{"compound": "Rb2ZnF6", "space_group": "Fm-3m", "method": "PET-MAD-S 1.6 (machine-learned potential)", "average volume per atom [Å3/atom]": 16.7}
{"compound": "MoSi", "space_group": "P213", "method": "SCAN", "average volume per atom [Å3/atom]": 14.3}
{"compound": "Cs2Pd2CoS4", "space_group": "Fmmm", "method": "HSE", "average volume per atom [Å3/atom]": 26.9}
{"compound": "Al2NP", "space_group": "Cm", "system": "uniaxially strained by -2% along [100]", "method": "PET-OMAD-S (machine-learned potential)", "average volume per atom [Å3/atom]": 14.5}
{"compound": "SrCa2NAs", "space_group": "P4/mmm", "method": "r²SCAN", "average volume per atom [Å3/atom]": 23.2}
{"compound": "Ca4GeSe5", "space_group": "I4", "method": "LDA", "average volume per atom [Å3/atom]": 24.0}
{"compound": "Li3YSc2S3Te3", "space_group": "P31m", "system": "+0.8% biaxial strain parallel to (10-10)", "method": "r²SCAN", "average volume per atom [Å3/atom]": 25.1}
{"compound": "Nb5Ni", "space_group": "Cmmm", "method": "r2SCAN+rVV10", "average volume per atom [Å3/atom]": 16.6, "measured": "Nb5Ni (Fd-3m): volume = 16.44 Å³/atom (diffraction)"}
{"compound": "Ba3In4O9", "space_group": "R3", "method": "GGA-PBEsol", "average volume per atom [Å3/atom]": 15.3}
{"compound": "K2PdO2", "space_group": "Cmc21", "method": "r²SCAN", "average volume per atom [Å3/atom]": 16.5}
{"compound": "LaAuZn2Sn", "space_group": "I4mm", "method": "HSE", "average volume per atom [Å3/atom]": 22.3}
{"compound": "KInSe", "space_group": "Cmcm", "method": "OFR2", "average volume per atom [Å3/atom]": 28.0}
{"compound": "SrAuGe3", "space_group": "I4mm", "method": "r²SCAN", "average volume per atom [Å3/atom]": 21.7}
{"compound": "Sc3InB4", "space_group": "Pmmm", "method": "MACE-MPA-0 (machine-learned potential)", "remark": "doubtful: it relaxed to a cell whose proportions differ from the given one's by over 8%", "average volume per atom [Å3/atom]": 13.2}
{"compound": "BaMgAl3", "space_group": "I-4m2", "system": "uniaxially strained by +2% along [100]", "method": "HSE", "average volume per atom [Å3/atom]": 25.3}
{"compound": "CuIn4AlTe8", "space_group": "P-42m", "method": "PET-OMat-S (machine-learned potential)", "average volume per atom [Å3/atom]": 35.3}
{"compound": "HfV2Si6", "space_group": "C222", "method": "PET-OMat-S (machine-learned potential)", "average volume per atom [Å3/atom]": 14.0}
{"compound": "LaAg3Al2", "space_group": "Cmmm", "method": "SOGGA", "average volume per atom [Å3/atom]": 19.4, "measured": "LaAg3Al2 (P6/mmm): volume = 20.21 Å³/atom (diffraction)"}
{"compound": "CaTa2O6", "space_group": "C2/m", "method": "GGA-PBEsol", "average volume per atom [Å3/atom]": 13.7, "measured": "CaTa2O6 (Pnma): volume = 12.41 Å³/atom (diffraction)"}
{"compound": "K2PdS3", "space_group": "C2/m", "method": "SevenNet-l3i5 (machine-learned potential)", "average volume per atom [Å3/atom]": 24.0}
{"compound": "AgCuZn2", "space_group": "I-4m2", "method": "r²SCAN", "average volume per atom [Å3/atom]": 14.1}
{"compound": "MgZrN2", "space_group": "R-3m", "method": "HSE", "average volume per atom [Å3/atom]": 11.4}
{"compound": "Y2CBr2", "space_group": "R-3m", "method": "r2SCAN+rVV10", "average volume per atom [Å3/atom]": 23.6}
{"compound": "SnSi3", "space_group": "Fmm2", "method": "GGA-PBEsol", "average volume per atom [Å3/atom]": 24.5}
{"compound": "high-pressure clinoenstatite (MgSiO3)", "space_group": "C2/c", "system": "under an applied pressure of 8 GPa", "method": "r²SCAN", "average volume per atom [Å3/atom]": 9.5, "measured": "MgSiO3 (Pbca) at ambient pressure: volume = 10.41 Å³/atom (diffraction)"}
{"compound": "TeSe2", "space_group": "R-3m", "system": "+1% biaxial strain parallel to (0001)", "method": "rev-vdW-DF2", "average volume per atom [Å3/atom]": 28.4}
{"compound": "Ga5N2P2As", "space_group": "R3m", "method": "r2SCAN+SOC", "average volume per atom [Å3/atom]": 17.0}
{"compound": "SrCuFeB2", "space_group": "I-4m2", "method": "HSE", "remark": "doubtful", "average volume per atom [Å3/atom]": 15.0}
{"compound": "MgHg3Zn2S2Se4", "space_group": "P1", "method": "r2SCAN+D4", "average volume per atom [Å3/atom]": 25.0}
{"compound": "La2YCu3O6", "space_group": "C2/m", "method": "LDA", "average volume per atom [Å3/atom]": 16.5}
{"compound": "Ti3VC3N", "space_group": "Amm2", "method": "r²SCAN", "average volume per atom [Å3/atom]": 9.6}
{"compound": "Cd2Sn2As2BiSb", "space_group": "C2", "method": "r²SCAN", "average volume per atom [Å3/atom]": 32.2}